Calculated properties

crystal  symmetry  case  functional  remark  result  observed
Ag2CdIn  Pmm2, No. 25  -  PBE  -  formation energy from the elements -0.04 eV atom⁻¹  -
TiCoZn2  Fm-3m, No. 225  cell parameters taken from TiPdZn2  PW91  -  electronic density of states near the Fermi level (within about 0.2 eV) 0.632 states/eV per atom; average v_F 3.206 10⁵ m/s; maximum local spin moment 0.000 μ_B  -
Ta2TiN3  P-6  -  PBEsol  -  D_calc 11.50 g/cm³; mean nearest-neighbor separation 2.058 angstrom; unit cell dimension a 5.136 angstrom; cell parameter along the c axis 2.855 angstrom; mean Ti-site bond distance (CN = 6) 2.124 angstrom  -
W2Mo2SeTe7  P3m1, No. 156  (0001)-plane biaxial strain: -3%  rev-vdW-DF2  -  mean atomic volume 23.6 Å³ per atom  -
ordered In0.5Al0.5N  P3m1, No. 156  -  PBEsol  -  effective mass of electrons 0.14 m_0  -
InAlPAs  P3m1, No. 156  -  PBEsol  -  calculated E_g 1.17 eV  -
SnMoS4  P-6m2, No. 187  -  r²SCAN+D3(BJ)  -  mean atomic volume 20.0 Å³ per atom  -
HfZrNb2O8  P2, No. 3  -  MACE-MPA-0 (machine-learned potential)  -  formation energy from the elements -3.05 eV atom⁻¹  -
silicon carbide  P-6m2, No. 187  -  PBE+D3(BJ)  -  formation energy from the elements 0.94 eV atom⁻¹  SiC (phase not stated): formation enthalpy -67 kJ/mol, or -0.347 eV/atom (298 K)
GeCTe4  C2, No. 5  -  PBE  -  unit cell dimension a 12.40 angstrom; unit-cell parameter b 6.786 angstrom; cell parameter along the c axis 10.88 angstrom; D_calc 4.629 g/cm³; mean nearest-neighbor separation 2.336 angstrom; conventional-cell β 111.1 degrees  -
La3ScO6  Pm, No. 6  cell parameters taken from La3YO6  PBE  -  mean nearest-neighbor separation 2.244 angstrom; mean Sc-site bond distance (CN = 4) 2.044 angstrom  -
V4Ag5  I4/mmm, No. 139  -  rVV10  doubtful: it includes the strain energy of another functional's geometry  formation energy from the elements 0.26 eV atom⁻¹  -
W7Mo  Pm-3  -  PBEsol  -  electronic density of states near the Fermi level (within about 0.2 eV) 0.326 states/eV per atom  -
PdFe2Co  P-6m2, No. 187  -  PET-OMat-S (machine-learned potential)  -  G_VRH 33.35 GPa; VRH Young's modulus 92.17 GPa; elastic stiffness coefficient c11 165.3 GPa; elastic stiffness coefficient c12 115.4 GPa; elastic stiffness coefficient c13 88.65 GPa; elastic stiffness coefficient c33 265.3 GPa  -
orthorhombic La-123  -  at 5 gigapascals  r²SCAN  -  mean atomic volume 13.3 Å³ per atom  -
hexagonal lanthana  -  [1-100] axis strained by +2%, remaining dimensions unchanged  r²SCAN+D3(BJ)-ATM  doubtful  harmonic mean of the directional hole effective masses 1.918 m_0  -
high quartz (silicon dioxide)  -  (10-10)-plane biaxial strain: +1.5%  PBEsol  -  calculated direct gap E_g,dir 5.537 eV  unstrained SiO2 (P42/mnm): optical gap 8.75 eV (single crystal, 290 K, optical absorption threshold)
germanium monosulfide  -  two-dimensional crystal, uniaxial strain ε_yy = +2.4%, y in-plane and ⊥ shortest lattice vector  PBEsol  doubtful  unit-cell parameter b 4.129 angstrom  -
VTaNbC3  P3m1, No. 156  -  PBEsol  -  mean atomic volume 10.3 Å³ per atom  -
MnCoOS  Cm, No. 8  -2% uniaxial deformation along [010]  PBE  -  maximum local spin moment 4.042 μ_B; energy relative to the unstrained structure 1.544 meV atom⁻¹; axial stress under uniaxial loading (tensile positive) -1.607 GPa  -
nickel  Fm-3m, No. 225  -  LDA  -  net spin moment 0.60 μB per atom  saturation moment per atom 0.6 μB (fcc)
Mn4NiZn5  Cmmm, No. 65  (001)-plane biaxial strain: +3%  PBE  -  electronic density of states near the Fermi level (within about 0.2 eV) 0.648 states/eV per atom; spin polarization around the Fermi energy -31.66 %; maximum local spin moment 2.880 μ_B  -
ordered Zr0.75Hf0.25O2  P-4m2, No. 115  (001)-plane biaxial strain: +1%  PET-OMat-S (machine-learned potential)  -  mean atomic volume 11.7 Å³ per atom  -
TaWC2  C2/m, No. 12  (001)-plane biaxial strain: -2.25%  AM05  -  calculated E_g 0.00 eV  -